ZnIrBr6 (zinc iridium bromide) (space group P-3, No. 147) by LDA (remark: doubtful: it includes the strain energy of another functional's geometry) -> ΔE relative to the R-3 configuration -12.96 meV/atom
H8Si (space group I-4m2, No. 119), under an applied pressure of 1 GPa by vdW-DF-C09 (remark: without LO-TO splitting) -> highest Γ-point phonon frequency 4086 1/cm
Fe5Co2Pt (space group R3m), +1.5% biaxial strain in the (0001) plane by r2SCAN -> average volume per atom 12.4 Å^3/atom
C8H12N4 (space group P-1) by HSE06+D3(BJ) -> calculated direct band gap 4.949 eV
NpSbTe (space group P4/nmm, No. 129) by PBEsol -> K0 70 GPa
S7Se3Sn4Ta (space group P3m1, No. 156) by vdW-DF -> average DOS within approximately ±0.4 eV of the Fermi level 0.178 states/eV per atom
Ba3FeSn2O9 (barium iron tin oxide) (space group P-3m1, No. 164), under an applied pressure of 2.5 GPa by PBEsol+SOC (remark: doubtful: the smearing may have much effect on the result) -> magnetic moment 0.27 μ_B/atom
SSbSc4SeTe (space group P2/m, No. 10) by r2SCAN -> formation energy from the elements -1.60 eV per atom
Mg3N2OZn (space group P4/mmm, No. 123) by PBEsol -> formation energy from the elements -1.15 eV per atom
Rh8Cu (space group I4/mmm), +4.5% shear strain between [001] and [100] by r2SCAN -> average nearest-neighbor distance 2.634 Å, d_min(Cu–first shell) 2.640 Å, longest Cu–X distance (X = first-shell neighbor) 2.741 Å
Sb2Te3 (space group P-3m1, No. 164), ε_[1-100] = +2%, uniaxial by CHGNet 0.3.0+D3(BJ) (machine-learned potential) -> strain energy Es 0.262 meV/atom, uniaxial stress σ (positive in tension) 0.135 GPa
F2HTl (space group R-3m, No. 166) by N12 -> elastic tensor component C13 19.07 GPa, elastic tensor component C33 35.02 GPa, elastic tensor component C44 2.93 GPa, Poisson's ratio (Voigt–Reuss–Hill average) 0.408, isotropic aggregate VP 2.296 km s⁻¹, polycrystalline shear wave velocity 0.907 km s⁻¹
Zr4NiPt3Ge4 (zirconium nickel platinum germanide) (space group Pm, No. 6), ε_[010] = -3%, uniaxial by PET-OMAD-S (machine-learned potential) -> strain energy Es 6.957 meV/atom, uniaxial stress σ (positive in tension) -4.533 GPa
Cu3SbSe4 (space group Pmm2, No. 25) by PBEsol -> average volume per atom 22.3 Å^3/atom [measured: Cu3SbSe4 (I-42m): volume = 22.59 Å³/atom (diffraction)]
intermetallic PtIrNi (space group P3m1, No. 156) by AM05 -> average DOS within approximately ±0.2 eV of the Fermi level 1.787 states/eV per atom, spin polarisation near the Fermi level -8.33 %, maximum site-projected spin moment 0.597 μB
B8 AlAs, under biaxial strain of -1% in the (0001) plane by mBEEF -> average volume per atom 17.5 Å^3/atom [measured: unstrained AlAs (F-43m): volume = 22.67 Å³/atom (diffraction)]